Simulation summary

When hexagonal MnMo3P4 (P-6m2, No. 187) (at 7.5 GPa) is calculated with r²SCAN, the density of states N(E) averaged over approximately EF ± 0.2 eV is 0.434 states/eV per atom, the spin polarization ratio near the Fermi energy is 5.71 % and the maximum spin magnetic moment on a single atom is 1.215 μ_B.
We ran SevenNet-l3i5+D3(BJ) (machine-learned potential) on rhombohedral O6SbY3 (R3, No. 146) and found that its C44 is 45.10 GPa, its Poisson's ratio νH in the Hill approximation is 0.319, its longitudinal wave velocity of the polycrystalline aggregate is 5.282 km s⁻¹, its aggregate shear-wave velocity VS is 2.722 km s⁻¹ and its Debye characteristic temperature from elastic data is 369.4 K.
We ran GGA-PBEsol on cubic FHSr (F-43m, No. 216) (remark: doubtful) and found that its CBM effective mass is 2.86 m0.
When W6MoN7 (P-6m2) (+3% biaxial strain in the (11-20) plane) is calculated with GGA-PBEsol, the density of states N(E) averaged over approximately EF ± 0.4 eV is 0.546 states/eV per atom, the total energy per atom referenced to zero strain is 38.20 meV per atom and the average of the two in-plane principal stresses (tension taken as positive) is 16.95 GPa.
When monoclinic As6GaIn5 (Cm, No. 8) (ε_biax = +3.6% in the (001) plane) is calculated with MACE-MPA-0 (machine-learned potential), the volume per atom is 30 Å³ per atom.
When rhombohedral ordered Sn0.2Si0.8C (R3m, No. 160) (ε_biax = -0.75% in the (10-10) plane) is calculated with PET-MAD-S 1.6 (machine-learned potential), the total energy per atom referenced to zero strain is 1.921 meV per atom and the average of the two in-plane principal stresses (tension taken as positive) is -3.629 GPa.
When hexagonal HfN (P63/mmc, No. 194) is calculated with DFT-LDA, the density of states N(E) averaged over approximately EF ± 0.2 eV is 0.272 states/eV per atom and the average Fermi velocity is 5.137 10⁵ m/s.
We ran HSE06@PBE on rhombohedral ordered ZnS0.5Te0.5 (R3m, No. 160) (ε_biax = -1.6% in the (0001) plane) and found that its computed minimum direct energy gap is 1.089 eV.
We ran GGA-PBE on Heusler InMnNi2 and found that its unit cell dimension a is 6.062 angstrom, its ρ_calc is 8.562 g/cm³ and its mean nearest-neighbour distance is 2.625 angstrom. In the lab, it shows a = 6.068 Å (L2_1).
When cubic CaTiO3 (Pm-3m) is calculated with GGA-PBEsol, the lowest zone-centre optic mode frequency (negative when imaginary) is -136.6 cm-1.
We ran r²SCAN on hexagonal ordered Sn0.5Ge0.5 (P63mc, No. 186) and found that its polycrystalline shear modulus in the Voigt-Reuss-Hill approximation is 35.21 GPa, its Young's modulus (Voigt–Reuss–Hill average) is 86.99 GPa, its C11 is 106.2 GPa, its C12 is 33.60 GPa, its C13 is 22.20 GPa and its C33 is 124.8 GPa.
We ran r²SCAN on orthorhombic BeCdSSe (Pmm2, No. 25) and found that its computed minimum direct energy gap is 2.043 eV.
We ran HSE on tetragonal BaCaO8W2 (I-4, No. 82) (at 15 GPa) and found that its computed minimum direct energy gap is 5.673 eV.
When rhombohedral GaInO6Zn3 (R3m, No. 160) (ε_biax = +2.4% in the (0001) plane) is calculated with GGA-PBEsol (remark: doubtful: the differences between the cells may be largely numerical noise or rounding), the CBM effective mass is 0.17 m0. In experiments on unstrained GaInO6Zn3 (R-3m), the electron mass is 0.2 m_e (Seebeck coefficient against carrier density).
When rhombohedral PbS2Zn (R-3m, No. 166) (at 2 GPa) is calculated with HSE, the computed band-gap energy is 0.7 eV.
We ran r²SCAN on Ba2BiNbO6 (Amm2) (at 5 GPa) (remark: doubtful: the k-mesh, or the interpolation on it, may be too coarse) and found that its unit cell dimension a is 8.212 angstrom, its lattice parameter b is 6.188 angstrom, its unit cell dimension c is 6.258 angstrom, its ρ_calc is 7.023 g/cm³, its mean nearest-neighbour distance is 2.134 angstrom and its shortest O–X distance (X in the first shell) is 1.878 angstrom.